Computed values

## alpha-germanium selenide
LDA results
bulk modulus: 39 GPa
lab value: bulk modulus = 37.9 GPa

## zinc-blende InSb (space group F-43m)
PET-MAD-S 1.6 (machine-learned potential) results
bulk modulus: 44 GPa
lab value: bulk modulus = 47 GPa (zincblende)

## monoclinic Cd$_{2}$Au$_{3}$Pd$_{2}$Si$_{3}$ (space group P2/m, monoclinic)
PET-OMat-S (machine-learned potential) results
bulk modulus: 104 GPa

## CsCl-type ZrNi
GGA-PBEsol results
bulk modulus: 152 GPa